Computed values

Mg4Au2In in R-3m | GGA-PBEsol | volume per atom 20 Å³ per atom
Y2Pd2Pt4Si in C2/m | PET-MAD-S 1.6 (machine-learned potential) | volume per atom 18 Å³ per atom
TaVIrCo2 in Cmmm | r²SCAN | volume per atom 13 Å³ per atom
Nb3Hg2 in I4/mmm | GGA-PBEsol | volume per atom 19 Å³ per atom
AuInTe4 in P-1 | MACE-MPA-0 (machine-learned potential) | volume per atom 31 Å³ per atom
Ti5Ni3 in Im-3m | r2SCAN+rVV10 | volume per atom 14 Å³ per atom
KMg3ZnBi3 in R3m | GGA-PBEsol | volume per atom 31 Å³ per atom
Co in Fm-3m | MACE-MPA-0 (machine-learned potential) | volume per atom 11 Å³ per atom; vs observed: volume 11.13 Å³/atom (diffraction)
Fe4CoIr7 in Cmmm | PET-OMat-S (machine-learned potential) (remark: not the ground state) | volume per atom 13 Å³ per atom
YNbN2O in Pmc21 | LAK | volume per atom 13 Å³ per atom
SrMgCu2Si2 in C2/m | PET-OMat-S (machine-learned potential) | volume per atom 19 Å³ per atom
CoPd3Zr2Si4 in C222 | r²SCAN | volume per atom 15 Å³ per atom
TiTe2 in P63mc | rVV10 | volume per atom 28 Å³ per atom; vs observed: TiTe2 (P-3m1): volume 26.76 Å³/atom (diffraction)
RhAu8 in I4/mmm | PET-OMat-S (machine-learned potential) | volume per atom 17 Å³ per atom
GeAs2Te4 in R-3m | rVV10 | volume per atom 29 Å³ per atom
TlGaSe2 in I4/mcm | r²SCAN | volume per atom 27 Å³ per atom; vs observed: volume 26.01 Å³/atom (diffraction)